Relaxed structures from a DFT study of P on Se's site in Bi2Se3 (R-3m)

They can include metastable forms and reference structures, such as a clean host or a free molecule. Learned potentials proposed many of the starting structures, and made any amorphous part.

A periodic cell (Bi20PSe29, charge -1), relaxed in r2SCAN+rVV10:
50
Lattice="-10.3616 3.5894 0 -4.1447 -4.7858 -9.76 -6.217 -5.9823 9.76" pbc="T T T"
Bi -12.493 -2.354 -7.944
Bi -8.293 -2.407 -7.811
Se -14.495 -3.559 -6.322
Se -10.356 -3.566 -6.308
Se -6.188 -3.592 -6.316
Se -12.434 0.002 -6.329
Se -16.601 -4.806 -3.451
Se -12.435 -4.803 -3.489
Se -8.288 -4.804 -3.475
Se -14.5 -1.204 -3.484
Se -6.22 -1.212 -3.488
Se -10.366 -1.197 -3.446
Bi -14.527 -5.989 -1.959
Bi -10.367 -5.988 -1.931
Bi -6.207 -6.003 -1.932
Bi -12.421 -2.395 -1.942
Bi -8.3 -2.389 -1.935
Bi -4.153 -2.399 -1.924
Bi -18.727 -6.03 -1.816
Bi -10.356 1.277 -1.82
Se -16.56 -7.18 -0.004
Se -12.427 -7.165 0
Se -8.276 -7.162 -0.004
Se -14.506 -3.59 -0.001
Se -10.358 -3.588 -0.003
Se -6.209 -3.587 -0.001
Se -12.441 -0.015 -0.001
Se -8.289 -0.015 -0.004
Se -4.157 0.004 0.002
Bi -10.36 -8.46 1.815
Bi -1.988 -1.157 1.813
Bi -16.56 -4.783 1.919
Bi -12.416 -4.791 1.932
Bi -8.295 -4.789 1.938
Bi -14.51 -1.179 1.926
Bi -10.347 -1.195 1.928
Bi -6.189 -1.193 1.952
Se -10.35 -5.983 3.442
Se -4.116 -2.372 3.446
Se -14.496 -5.966 3.484
Se -6.217 -5.974 3.479
Se -12.427 -2.375 3.47
Se -8.281 -2.375 3.484
Se -8.282 -7.182 6.327
Se -14.528 -3.589 6.313
Se -10.36 -3.612 6.304
Se -6.221 -3.621 6.32
Bi -12.42 -4.776 7.809
Bi -8.218 -4.828 7.944
P -16.576 -2.393 9.758

A periodic cell (Bi20PSe29, charge +1), relaxed in r2SCAN+rVV10:
50
Lattice="-10.3616 3.5894 0 -4.1447 -4.7858 -9.76 -6.217 -5.9823 9.76" pbc="T T T"
Bi -8.227 -2.359 -7.861
Bi -12.435 -2.443 -7.788
Se -10.392 -3.528 -6.318
Se -12.497 -0.03 -6.316
Se -6.215 -3.525 -6.195
Se -14.32 -3.738 -6.101
Se -16.662 -4.776 -3.457
Se -12.423 -4.769 -3.461
Se -8.288 -4.728 -3.501
Se -14.516 -1.184 -3.461
Se -6.194 -1.171 -3.489
Se -10.4 -1.142 -3.428
Bi -18.653 -5.922 -1.966
Bi -10.333 -5.917 -1.961
Bi -4.121 -2.379 -1.963
Bi -14.512 -5.967 -1.918
Bi -6.243 -5.919 -1.89
Bi -12.423 -2.372 -1.888
Bi -8.301 -2.321 -1.934
Bi -10.48 1.274 -1.762
Se -12.463 -7.159 -0.087
Se -16.584 -7.186 -0.003
Se -8.3 -7.194 -0.008
Se -14.552 -3.586 0.006
Se -10.341 -3.596 -0.006
Se -6.2 -3.561 -0.008
Se -8.29 -0.005 0.014
Se -3.323 -0.008 0.022
P -0.94 0.008 -0.011
Se -12.424 -0.017 0.094
Bi -10.457 -8.498 1.824
Bi -8.284 -4.87 1.914
Bi -16.603 -4.831 1.915
Bi -12.426 -4.797 1.896
Bi -10.353 -1.234 1.906
Bi -14.542 -1.252 1.959
Bi -6.192 -1.264 1.96
Bi -1.968 -1.337 2.322
Se -10.363 -6.015 3.42
Se -14.5 -6.001 3.471
Se -6.234 -6.044 3.503
Se -12.447 -2.41 3.463
Se -8.192 -2.398 3.453
Se -4.254 -2.486 3.595
Se -10.517 -3.455 6.126
Se -6.062 -3.497 6.122
Se -8.271 -7.242 6.196
Se -14.484 -3.641 6.348
Bi -8.22 -4.652 7.443
Bi -12.42 -4.729 7.775

A periodic cell (Bi20PSe29, charge -1), relaxed in r2SCAN+rVV10:
50
Lattice="-10.3616 3.5894 0 -4.1447 -4.7858 -9.76 -6.217 -5.9823 9.76" pbc="T T T"
Se -14.503 -1.195 -9.755
Bi -12.427 -2.389 -7.819
Bi -8.271 -2.415 -7.835
Se -14.503 -3.574 -6.28
Se -10.362 -3.576 -6.276
Se -6.217 -3.586 -6.272
Se -12.417 0.008 -6.269
Se -16.566 -4.8 -3.478
Se -12.453 -4.804 -3.475
Se -8.298 -4.777 -3.488
P -14.517 -1.209 -3.527
Se -10.378 -1.193 -3.493
Se -6.242 -1.231 -3.485
Bi -6.111 -5.91 -2.029
Bi -4.153 -2.523 -2.028
Bi -12.554 -2.326 -2.029
Bi -18.636 -5.961 -1.906
Bi -14.507 -5.982 -1.918
Bi -10.352 -5.958 -1.908
Bi -8.32 -2.393 -1.926
Bi -10.368 1.197 -1.928
Se -16.582 -7.184 0
Se -12.43 -7.183 0.005
Se -8.32 -7.191 0.029
Se -14.503 -3.593 0.003
Se -10.332 -3.6 0.029
Se -6.219 -3.58 0.004
Se -12.426 0.007 0.004
Se -8.286 0.004 0.006
Se -4.137 0.024 0.028
Bi -10.334 -8.362 1.923
Bi -16.573 -4.775 1.92
Bi -12.429 -4.782 1.909
Bi -8.3 -4.778 1.892
Bi -14.505 -1.197 1.916
Bi -10.361 -1.198 1.915
Bi -6.204 -1.195 1.91
Bi -2.074 -1.191 1.918
Se -10.355 -5.965 3.479
Se -6.188 -5.969 3.468
Se -14.493 -5.949 3.464
Se -12.425 -2.379 3.466
Se -8.277 -2.376 3.464
Se -4.14 -2.382 3.473
Se -8.28 -7.204 6.27
Se -14.496 -3.597 6.312
Se -10.363 -3.611 6.299
Se -6.226 -3.594 6.314
Bi -12.425 -4.814 7.847
Bi -8.295 -4.81 7.849

A periodic cell (Bi20PSe29, charge +1), relaxed in r2SCAN+rVV10:
50
Lattice="-10.3616 3.5894 0 -4.1447 -4.7858 -9.76 -6.217 -5.9823 9.76" pbc="T T T"
Bi -8.367 -2.397 -7.905
Bi -12.52 -2.468 -7.681
Se -14.567 -3.676 -6.275
Se -10.36 -3.612 -6.271
Se -6.32 -3.564 -6.267
Se -12.919 -0.263 -5.664
P -14.227 -1.033 -3.925
Se -16.593 -4.847 -3.491
Se -12.466 -4.788 -3.533
Se -8.305 -4.775 -3.499
Se -10.27 -1.195 -3.526
Se -6.237 -1.191 -3.527
Bi -4.062 -2.414 -2.188
Bi -12.435 -2.254 -2.237
Bi -6.324 -6.032 -1.999
Bi -10.422 -5.948 -1.957
Bi -18.686 -6.014 -1.95
Bi -14.537 -6.017 -1.914
Bi -8.235 -2.397 -1.889
Bi -10.337 1.243 -1.9
Se -8.139 -7.088 -0.187
Se -20.701 -7.179 0.009
Se -16.604 -7.168 -0.009
Se -10.347 -3.607 -0.021
Se -6.174 -3.601 -0.046
Se -12.428 0.018 -0.027
Se -4.144 -0.001 0.006
Se -8.272 0.07 0.035
Se -12.358 -7.196 0.063
Se -14.588 -3.651 0.1
Bi -8.252 -4.744 1.842
Bi -12.358 -4.799 1.944
Bi -16.423 -4.68 1.871
Bi -14.454 -1.157 1.931
Bi -10.371 -1.249 1.88
Bi -6.207 -1.217 1.888
Bi -2.104 -1.236 1.852
Bi -10.459 -8.45 2.131
Se -14.492 -5.944 3.443
Se -6.152 -5.934 3.445
Se -8.276 -2.404 3.444
Se -10.323 -5.98 3.494
Se -12.402 -2.38 3.482
Se -4.127 -2.37 3.48
Se -8.206 -7.1 6.233
Se -14.495 -3.614 6.265
Se -10.348 -3.591 6.284
Se -6.237 -3.593 6.269
Bi -12.417 -4.783 7.839
Bi -8.272 -4.761 7.861

A periodic cell (Bi20PSe29, atomic moments summing to 0.6 μB), relaxed in r2SCAN+rVV10:
50
Lattice="-10.3616 3.5894 0 -4.1447 -4.7858 -9.76 -6.217 -5.9823 9.76" pbc="T T T"
Bi -12.427 -2.397 -7.806
Bi -8.27 -2.431 -7.817
Se -14.5 -3.571 -6.272
Se -10.344 -3.585 -6.271
Se -6.186 -3.594 -6.255
Se -12.435 -0.007 -6.246
Se -16.558 -4.812 -3.477
Se -12.431 -4.812 -3.472
Se -8.287 -4.79 -3.493
P -14.497 -1.212 -3.521
Se -10.377 -1.197 -3.503
Se -6.244 -1.219 -3.503
Bi -6.131 -5.925 -2.055
Bi -4.148 -2.487 -2.054
Bi -12.507 -2.34 -2.044
Bi -18.634 -5.974 -1.901
Bi -14.5 -5.981 -1.897
Bi -10.347 -5.983 -1.903
Bi -8.303 -2.389 -1.928
Bi -10.37 1.205 -1.925
Se -20.704 -7.176 0.008
Se -16.559 -7.189 0.018
Se -12.411 -7.172 0.017
Se -8.284 -7.174 0.024
Se -14.523 -3.599 0.007
Se -10.364 -3.591 0.01
Se -6.238 -3.587 -0.015
Se -12.441 0.001 -0.008
Se -8.304 -0.002 -0.004
Se -4.138 0.009 0.024
Bi -10.334 -8.365 1.937
Bi -16.578 -4.772 1.943
Bi -12.44 -4.775 1.917
Bi -8.306 -4.766 1.888
Bi -14.517 -1.189 1.905
Bi -10.373 -1.186 1.918
Bi -6.209 -1.198 1.903
Bi -2.07 -1.194 1.922
Se -14.508 -5.962 3.474
Se -10.366 -5.957 3.472
Se -6.217 -5.957 3.465
Se -12.448 -2.36 3.465
Se -8.289 -2.363 3.456
Se -4.142 -2.376 3.463
Se -8.284 -7.187 6.26
Se -14.502 -3.595 6.308
Se -10.366 -3.607 6.305
Se -6.215 -3.61 6.318
Bi -12.427 -4.801 7.846
Bi -8.297 -4.802 7.848

A periodic cell (Bi20PSe29, charge +3), relaxed in r2SCAN+rVV10:
50
Lattice="-10.3616 3.5894 0 -4.1447 -4.7858 -9.76 -6.217 -5.9823 9.76" pbc="T T T"
Bi -12.341 -2.437 -7.954
Bi -8.317 -2.308 -7.784
Se -10.342 -3.564 -6.279
Se -6.295 -3.544 -6.255
Se -14.426 -3.399 -6.111
Se -12.712 -0.185 -5.956
P -14.111 -1.542 -4.761
Se -12.429 -4.906 -3.601
Se -10.256 -1.191 -3.56
Se -16.602 -4.781 -3.444
Se -8.307 -4.769 -3.441
Se -6.207 -1.189 -3.439
Bi -12.522 -2.34 -2.601
Bi -18.689 -6.014 -1.946
Bi -14.528 -5.998 -1.928
Bi -10.401 -5.996 -1.949
Bi -8.254 -2.403 -1.886
Bi -10.404 1.218 -1.883
Bi -6.353 -6.031 -1.832
Bi -4.137 -2.245 -1.795
Se -8.187 -7.102 -0.107
Se -4.143 -0.109 -0.053
Se -10.353 -10.751 0.006
Se -16.592 -7.156 0.005
Se -12.41 -7.152 0.045
Se -6.229 -3.579 0.039
Se -12.428 0.014 0.026
Se -14.561 -3.633 0.114
Se -10.397 -3.517 0.072
Se -8.298 0.051 0.078
Bi -10.373 -1.368 1.838
Bi -16.395 -4.669 1.878
Bi -2.098 -1.227 1.891
Bi -12.362 -4.799 1.988
Bi -8.271 -4.787 1.957
Bi -14.458 -1.156 1.972
Bi -6.237 -1.244 2.003
Bi -10.475 -8.414 2.053
Se -14.496 -5.96 3.522
Se -10.344 -5.993 3.539
Se -6.164 -5.966 3.502
Se -12.402 -2.381 3.508
Se -8.318 -2.419 3.504
Se -4.117 -2.362 3.526
Se -8.31 -7.136 6.327
Se -14.549 -3.591 6.252
Se -10.377 -3.58 6.276
Se -6.223 -3.554 6.254
Bi -12.486 -4.731 7.774
Bi -8.271 -4.727 7.822

A periodic cell (Bi20PSe29, charge +2, atomic moments summing to 0.6 μB), relaxed in r2SCAN+rVV10 with forces of up to 0.12 eV/Å left:
50
Lattice="-10.3616 3.5894 0 -4.1447 -4.7858 -9.76 -6.217 -5.9823 9.76" pbc="T T T"
Bi -12.37 -2.445 -7.907
Bi -8.317 -2.378 -7.838
Se -10.345 -3.575 -6.275
Se -6.279 -3.547 -6.265
Se -14.448 -3.406 -6.121
Se -12.707 -0.154 -5.93
P -14.114 -1.47 -4.692
Se -12.451 -4.876 -3.574
Se -10.255 -1.17 -3.575
Se -16.591 -4.781 -3.451
Se -6.218 -1.217 -3.453
Se -8.301 -4.774 -3.444
Bi -12.534 -2.266 -2.566
Bi -18.685 -6.008 -1.943
Bi -14.531 -5.999 -1.928
Bi -10.414 -5.955 -1.929
Bi -8.269 -2.401 -1.887
Bi -4.13 -2.405 -1.939
Bi -10.391 1.223 -1.892
Bi -6.338 -6.016 -1.836
Se -8.194 -7.099 -0.1
Se -4.141 -0.125 -0.053
Se -20.709 -7.168 0.005
Se -16.602 -7.162 0.01
Se -12.406 -7.157 0.045
Se -6.223 -3.577 0.021
Se -12.423 0.009 0.02
Se -14.575 -3.634 0.119
Se -10.388 -3.512 0.083
Se -8.29 0.052 0.064
Bi -8.29 -4.76 1.943
Bi -16.4 -4.683 1.894
Bi -10.367 -1.294 1.894
Bi -2.099 -1.233 1.87
Bi -10.459 -8.407 2.045
Bi -12.368 -4.798 1.973
Bi -14.462 -1.156 1.973
Bi -6.216 -1.233 1.971
Se -14.488 -5.98 3.489
Se -10.349 -5.995 3.533
Se -6.166 -5.953 3.497
Se -12.402 -2.371 3.512
Se -8.299 -2.401 3.505
Se -4.119 -2.357 3.524
Se -8.303 -7.151 6.311
Se -14.524 -3.601 6.271
Se -10.375 -3.585 6.283
Se -6.24 -3.549 6.292
Bi -12.456 -4.772 7.808
Bi -8.297 -4.756 7.848

A periodic cell (Bi20PSe29, charge +5), relaxed in r2SCAN+rVV10:
50
Lattice="-10.3616 3.5894 0 -4.1447 -4.7858 -9.76 -6.217 -5.9823 9.76" pbc="T T T"
Bi -8.469 -2.322 -7.85
Bi -12.498 -2.397 -7.814
Se -6.19 -3.584 -6.367
Se -10.342 -3.549 -6.293
Se -14.476 -3.618 -6.203
Se -12.408 -0.036 -6.209
P -5.981 -3.677 -4.09
Se -7.974 -4.636 -3.608
Se -6.171 -1.426 -3.555
Se -16.587 -4.775 -3.467
Se -12.377 -4.811 -3.507
Se -10.281 -1.237 -3.418
Bi -18.725 -6.014 -2.015
Bi -14.499 -5.983 -2.002
Bi -10.507 -6.154 -1.894
Bi -12.262 -2.5 -1.911
Bi -10.316 1.211 -1.913
Bi -6.22 -6.168 -1.702
Bi -8.286 -2.318 -1.725
Bi -4.005 -2.325 -1.736
Se -12.32 -7.186 -0.112
Se -8.2 -7.136 -0.051
Se -10.445 -3.568 -0.122
Se -4.103 -0.131 -0.1
Se -10.333 -10.732 0.011
Se -16.542 -7.245 -0.034
Se -14.497 -3.671 0.018
Se -8.232 -0.021 0.007
Se -6.196 -3.625 0.07
Se -12.386 -0.026 0.063
Bi -2.007 -1.427 1.896
Bi -10.201 -8.37 1.983
Bi -12.382 -4.829 2.01
Bi -16.538 -4.745 2.007
Bi -6.174 -1.259 1.971
Bi -14.447 -1.245 1.979
Bi -10.294 -1.237 2.047
Bi -8.171 -4.775 2.058
Se -14.508 -6.023 3.502
Se -10.302 -5.987 3.524
Se -12.383 -2.445 3.53
Se -4.077 -2.449 3.504
Se -6.185 -6.004 3.575
Se -8.217 -2.391 3.572
Se -6.226 -3.639 6.196
Se -8.282 -7.256 6.288
Se -14.479 -3.616 6.261
Se -10.375 -3.625 6.252
Bi -8.285 -4.831 7.757
Bi -12.415 -4.632 7.901

A periodic cell (Bi20PSe29, charge +4, atomic moments summing to 0.6 μB), relaxed in r2SCAN+rVV10 with forces of up to 0.12 eV/Å left:
50
Lattice="-10.3616 3.5894 0 -4.1447 -4.7858 -9.76 -6.217 -5.9823 9.76" pbc="T T T"
Bi -12.479 -2.395 -7.807
Bi -8.431 -2.361 -7.843
Se -6.166 -3.57 -6.414
Se -10.328 -3.562 -6.273
Se -14.475 -3.593 -6.203
Se -12.416 -0.024 -6.237
P -6.029 -3.704 -4.099
Se -16.561 -4.773 -3.478
Se -12.381 -4.814 -3.495
Se -8.015 -4.674 -3.536
Se -6.171 -1.447 -3.519
Se -10.299 -1.247 -3.418
Bi -18.691 -5.98 -1.998
Bi -14.501 -5.986 -1.998
Bi -10.478 -6.128 -1.895
Bi -12.336 -2.48 -1.913
Bi -10.324 1.205 -1.928
Bi -6.112 -6.088 -1.778
Bi -4.037 -2.372 -1.724
Bi -8.319 -2.329 -1.713
Se -12.303 -7.175 -0.105
Se -10.466 -3.557 -0.109
Se -4.106 -0.114 -0.077
Se -16.54 -7.258 -0.049
Se -20.684 -7.175 -0.002
Se -8.185 -7.148 -0.017
Se -14.475 -3.675 0.024
Se -8.238 -0.022 0.018
Se -6.187 -3.621 0.079
Se -12.384 -0.037 0.061
Bi -10.16 -8.328 1.846
Bi -2.01 -1.379 1.893
Bi -16.541 -4.762 2.006
Bi -12.39 -4.831 2.022
Bi -8.209 -4.787 2.04
Bi -6.175 -1.255 1.977
Bi -14.452 -1.241 1.985
Bi -10.305 -1.224 2.053
Se -14.495 -6.034 3.514
Se -10.305 -6.01 3.515
Se -12.383 -2.44 3.543
Se -4.076 -2.439 3.508
Se -6.201 -6.006 3.566
Se -8.225 -2.396 3.57
Se -6.221 -3.633 6.215
Se -8.298 -7.267 6.298
Se -14.486 -3.594 6.263
Se -10.373 -3.636 6.259
Bi -8.287 -4.843 7.767
Bi -12.432 -4.649 7.889

A periodic cell (Bi20PSe29, charge +3), relaxed in r2SCAN+rVV10 with forces of up to 0.14 eV/Å left:
50
Lattice="-10.3616 3.5894 0 -4.1447 -4.7858 -9.76 -6.217 -5.9823 9.76" pbc="T T T"
Bi -8.469 -2.397 -7.861
Bi -12.486 -2.419 -7.778
Se -10.344 -3.582 -6.26
Se -14.531 -3.595 -6.23
Se -6.053 -3.587 -6.239
Se -12.403 -0.028 -6.134
P -5.513 -4.428 -4.127
Se -7.718 -4.58 -3.57
Se -6.304 -0.966 -3.523
Se -16.572 -4.857 -3.442
Se -12.38 -4.851 -3.448
Se -10.348 -1.228 -3.44
Bi -4.355 -2.425 -2.255
Bi -18.721 -6.066 -1.975
Bi -10.456 -6.176 -1.867
Bi -14.479 -6.043 -1.924
Bi -8.207 -2.249 -1.866
Bi -10.422 1.191 -1.909
Bi -12.272 -2.504 -1.845
Bi -6.163 -6.259 -1.718
Se -12.274 -7.174 -0.068
Se -10.412 -3.546 -0.12
Se -4.152 -0.049 -0.055
Se -8.164 -7.164 -0.026
Se -20.691 -7.15 0.03
Se -6.199 -3.58 -0.002
Se -12.465 0.007 0.001
Se -8.303 0.053 0.038
Se -16.507 -7.156 0.15
Se -14.467 -3.66 0.089
Bi -2.066 -1.33 1.846
Bi -14.464 -1.186 1.943
Bi -6.193 -1.247 1.906
Bi -10.174 -8.388 2.048
Bi -12.38 -4.819 2.029
Bi -8.179 -4.748 2.011
Bi -10.368 -1.183 1.958
Bi -16.516 -4.766 2.069
Se -14.474 -6.007 3.523
Se -10.277 -5.958 3.529
Se -12.417 -2.395 3.516
Se -8.258 -2.368 3.504
Se -4.107 -2.384 3.488
Se -6.193 -5.914 3.557
Se -8.33 -7.218 6.225
Se -6.222 -3.672 6.266
Se -14.544 -3.62 6.267
Se -10.355 -3.605 6.268
Bi -8.358 -4.895 7.829
Bi -12.436 -4.686 7.877

A periodic cell (Bi20PSe29, charge +3), relaxed in r2SCAN+rVV10 with forces of up to 0.13 eV/Å left:
50
Lattice="-10.3616 3.5894 0 -4.1447 -4.7858 -9.76 -6.217 -5.9823 9.76" pbc="T T T"
Bi -8.421 -2.394 -7.885
Bi -12.467 -2.399 -7.803
Se -6.177 -3.557 -6.491
Se -10.314 -3.584 -6.267
Se -12.415 -0.014 -6.254
Se -14.477 -3.57 -6.213
P -6.058 -3.72 -4.139
Se -12.407 -4.792 -3.488
Se -16.535 -4.749 -3.472
Se -8.012 -4.717 -3.457
Se -6.156 -1.482 -3.486
Se -10.327 -1.26 -3.411
Bi -14.504 -5.99 -2.007
Bi -18.668 -5.937 -1.998
Bi -10.479 -6.078 -1.9
Bi -12.458 -2.428 -1.906
Bi -10.332 1.197 -1.95
Bi -5.976 -6.012 -1.784
Bi -4.056 -2.467 -1.725
Bi -8.363 -2.35 -1.701
Se -16.557 -7.262 -0.079
Se -12.293 -7.16 -0.091
Se -10.447 -3.561 -0.073
Se -8.184 -7.162 0.005
Se -14.442 -3.685 0.036
Se -4.109 -0.069 -0.041
Se -8.238 -0.025 0.027
Se -6.166 -3.629 0.086
Se -12.372 -0.056 0.062
Bi -10.152 -8.321 1.76
Bi -2.015 -1.34 1.869
Bi -16.536 -4.773 2.023
Bi -12.389 -4.835 2.046
Bi -8.253 -4.785 2.007
Bi -14.451 -1.239 2.007
Bi -6.169 -1.244 1.977
Bi -10.307 -1.227 2.056
Se -14.475 -6.045 3.525
Se -10.298 -6.034 3.509
Se -4.07 -2.427 3.505
Se -6.208 -6.005 3.554
Se -12.372 -2.43 3.562
Se -8.221 -2.397 3.565
Se -6.23 -3.612 6.235
Se -8.31 -7.284 6.308
Se -10.37 -3.651 6.263
Se -14.489 -3.576 6.263
Bi -8.295 -4.861 7.784
Bi -12.448 -4.663 7.883
Se -16.529 -2.411 9.749

A periodic cell (Bi38PSe56, charge +1), relaxed in r2SCAN+rVV10:
95
Lattice="-4.1447 9.5717 -9.76 -14.5063 3.5894 0 -4.1447 11.9646 9.76" pbc="T T T"
Se -4.167 9.572 -9.677
Bi -12.504 11.978 -7.821
Bi -8.41 11.976 -7.843
Bi -16.728 11.838 -7.63
Bi -18.833 15.501 -7.634
Se -4.248 7.006 -6.256
Se -10.424 10.772 -6.269
Se -6.408 10.774 -6.257
Se -12.401 14.416 -6.319
Se -8.288 14.375 -6.288
Se -14.534 10.748 -6.231
Se -17.329 13.936 -5.536
P -18.397 13.331 -3.598
Se -10.425 5.949 -3.452
Se -6.219 5.937 -3.488
Se -8.314 9.543 -3.521
Se -16.581 9.55 -3.463
Se -12.459 9.554 -3.462
Se -14.423 13.175 -3.476
Se -10.35 13.161 -3.468
Se -6.205 13.233 -3.462
Se -16.519 16.843 -3.47
Se -12.417 16.77 -3.466
Se -8.277 16.781 -3.43
Bi -6.099 8.451 -2.304
Bi -16.496 12.004 -2.011
Bi -18.561 15.63 -1.995
Bi -8.371 4.735 -1.896
Bi -12.477 4.772 -1.875
Bi -4.147 4.821 -1.902
Bi -10.435 8.34 -1.912
Bi -14.502 8.364 -1.892
Bi -12.387 11.964 -1.905
Bi -8.253 11.954 -1.914
Bi -10.344 15.547 -1.933
Bi -14.462 15.579 -1.906
Bi -6.204 15.569 -1.905
Bi -12.431 19.148 -1.908
Bi -16.56 19.201 -1.896
Bi -8.304 19.169 -1.859
Se -6.197 10.727 -0.078
Se -10.377 3.603 0.012
Se -6.275 3.614 -0.004
Se -12.44 7.178 0.001
Se -8.308 7.174 0.016
Se -4.147 7.194 -0.038
Se -10.338 10.743 -0.013
Se -14.487 10.755 0.012
Se -12.429 14.348 -0.007
Se -8.3 14.297 -0.03
Se -16.567 14.364 -0.028
Se -14.509 17.946 0.019
Se -10.389 17.944 0.034
Se -18.647 17.981 0.03
Se -12.462 21.521 0.045
Se -2.012 3.529 0.115
Se -20.745 21.632 0.141
Se -16.602 21.555 0.054
Bi -10.156 6.12 1.793
Bi -6.147 6.011 1.92
Bi -12.455 9.541 1.909
Bi -16.596 9.6 1.889
Bi -8.234 9.635 1.917
Bi -4.131 9.571 1.877
Bi -14.516 13.143 1.914
Bi -10.389 13.111 1.925
Bi -6.196 13.124 1.875
Bi -8.335 16.629 1.926
Bi -16.594 16.732 1.925
Bi -12.474 16.709 1.938
Bi -10.457 20.283 1.9
Bi -18.677 20.304 1.961
Bi -14.569 20.329 1.956
Se -10.3 8.401 3.435
Se -14.539 8.402 3.491
Se -6.182 8.401 3.459
Se -12.447 11.938 3.467
Se -16.588 11.978 3.455
Se -8.273 11.974 3.468
Se -18.657 15.53 3.455
Se -14.528 15.526 3.48
Se -10.393 15.489 3.483
Se -6.243 15.482 3.47
Se -16.595 19.107 3.504
Se -12.473 19.102 3.481
Se -14.515 10.794 6.323
Se -10.362 10.789 6.308
Se -6.211 10.775 6.331
Se -16.605 14.349 6.336
Se -12.469 14.336 6.316
Se -8.29 14.36 6.347
Se -18.686 17.928 6.332
Bi -6.216 13.147 7.903
Bi -14.53 13.176 7.892
Bi -10.365 13.183 7.858

A periodic cell (Bi38PSe56, atomic moments summing to 0.6 μB), relaxed in r2SCAN+rVV10:
95
Lattice="-4.1447 9.5717 -9.76 -14.5063 3.5894 0 -4.1447 11.9646 9.76" pbc="T T T"
Bi -16.581 11.947 -7.842
Bi -8.294 11.949 -7.83
Bi -12.447 11.955 -7.839
Se -4.141 7.182 -6.289
Se -6.195 10.75 -6.284
Se -14.507 10.754 -6.306
Se -10.361 10.756 -6.298
Se -16.598 14.333 -6.272
Se -12.436 14.348 -6.297
Se -8.291 14.35 -6.307
Se -10.352 5.977 -3.474
Se -6.204 5.977 -3.494
Se -16.58 9.563 -3.491
Se -12.424 9.565 -3.471
Se -8.287 9.582 -3.497
P -4.138 9.572 -3.497
Se -14.517 13.159 -3.494
Se -10.372 13.158 -3.467
Se -6.226 13.157 -3.499
Se -16.582 16.745 -3.494
Se -12.447 16.749 -3.472
Se -8.289 16.746 -3.476
Bi -6.148 8.413 -2.064
Bi -16.639 12.001 -2.043
Bi -18.648 15.48 -2.048
Bi -12.426 4.786 -1.929
Bi -8.276 4.788 -1.925
Bi -4.128 4.786 -1.917
Bi -14.498 8.386 -1.923
Bi -10.347 8.371 -1.928
Bi -12.442 11.962 -1.923
Bi -8.284 11.972 -1.924
Bi -6.204 15.549 -1.931
Bi -14.51 15.551 -1.923
Bi -10.358 15.559 -1.93
Bi -16.583 19.14 -1.928
Bi -12.425 19.147 -1.929
Bi -8.282 19.139 -1.928
Se -10.351 3.579 -0.009
Se -6.202 3.574 0
Se -2.071 3.581 -0.006
Se -12.433 7.177 -0.014
Se -8.297 7.165 0.002
Se -4.151 7.158 -0.002
Se -14.508 10.76 -0.001
Se -10.367 10.772 -0.017
Se -6.238 10.767 -0.008
Se -16.582 14.352 -0.01
Se -12.441 14.353 -0.014
Se -8.295 14.363 -0.011
Se -18.654 17.942 -0.009
Se -14.507 17.937 -0.014
Se -10.36 17.943 -0.004
Se -20.722 21.525 -0.009
Se -16.576 21.525 -0.008
Se -12.427 21.53 -0.003
Bi -14.508 5.973 1.922
Bi -10.347 5.989 1.923
Bi -6.218 5.982 1.906
Bi -16.586 9.572 1.897
Bi -12.461 9.571 1.905
Bi -8.294 9.559 1.907
Bi -4.157 9.558 1.893
Bi -14.53 13.144 1.893
Bi -10.377 13.144 1.921
Bi -6.221 13.144 1.893
Bi -16.6 16.729 1.893
Bi -12.449 16.735 1.914
Bi -8.296 16.733 1.926
Bi -18.657 20.299 1.901
Bi -14.519 20.324 1.913
Bi -10.363 20.328 1.911
Se -8.291 11.954 3.449
Se -18.66 15.539 3.447
Se -14.516 15.54 3.446
Se -14.508 8.363 3.458
Se -10.367 8.368 3.462
Se -6.216 8.373 3.456
Se -16.591 11.961 3.451
Se -12.44 11.959 3.458
Se -10.365 15.544 3.461
Se -6.222 15.541 3.459
Se -16.574 19.127 3.456
Se -12.431 19.134 3.454
Se -14.505 10.767 6.28
Se -10.364 10.76 6.289
Se -6.213 10.765 6.283
Se -16.575 14.353 6.288
Se -12.426 14.359 6.292
Se -8.284 14.356 6.29
Se -18.645 17.948 6.291
Bi -14.496 13.16 7.832
Bi -10.347 13.154 7.834
Bi -6.205 13.159 7.832
Se -18.644 15.547 9.751
